First-principles data

C15 LaPt2 (Fd-3m) was studied in r2SCAN+D3, where its volume equals 20 Å³ per atom. When LaPt2 (Fd-3m) is measured, the volume is 19.58 Å³/atom (diffraction).

Within HSE06, In2BP3O12 (P6_3/m) is found to have a volume of 13 Å³ per atom. Experiment gives it a volume of 12.42 Å³/atom (293 K, diffraction).

Within PBEsol, 6H-B Ba3NiSb2O9 is found to have an energy of formation of -2.0 eV per atom.

Within LAK, face-centered cubic iridium is found to have an elastic constant C33 of 576 GPa, an elastic constant C44 of 255 GPa and an elastic constant C66 of 255 GPa. Experimentally, it has a C44 of 270 GPa (0 K).

wurtzite ZnS (P63mc) was studied in HSE06+D3, where its theoretical least direct gap equals 3.53 eV. Measurements on it find a band gap of 3.87 eV.

Within B3LYP, Rb4Ge(P2Se6)2 (Pca2_1) (remark: it relaxed far from the starting structure) is found to have a theoretical least direct gap of 2.75 eV.

Within r2SCANh, YFe3 (R-3m) is found to have a spin moment of Y of 0.65 μB and a spin moment of Fe of 2.93 μB. In the lab, YFe3 (R-3m) shows an ordered moment of 1.77 μB (polycrystal, for Fe, 2 K, mean over Fe sites).

hexagonal Sc3In (P6_3/mmc) was studied in r2SCAN0, where its net moment equals 0.5 μB per atom. As measured, Sc3In (P63/mmc) has a net moment of 0.0338 μB/atom (extrapolated to 0 K, by magnetisation measurements).

Within DD-r2SCANH with spin-orbit coupling, thorium dioxide (ThO2) (Fm-3m) (using the r²SCAN-relaxed structure) is found to have a theoretical band gap of 6.9 eV. Experimentally, ThO2 (Fm-3m) has a band gap of 5.5 eV (approximate).

C15 TaV2 (Fd-3m) was studied in PBEsol, where its net moment equals 0.0 μB per atom.

Within vdW-DF-cx, cadmium metasilicate (CdSiO3) (P2_1/c) is found to have a lattice constant a of 6.980 Å, a lattice constant b of 7.299 Å, a lattice constant c of 15.073 Å and a cell angle β of 94.74 degrees. In experiments on it, a = 6.946, b = 7.256, c = 15.07 Å (on the paper's own axes).

perovskite samarium scandate was studied in revPBE, where its energy of formation equals -3.3 eV per atom.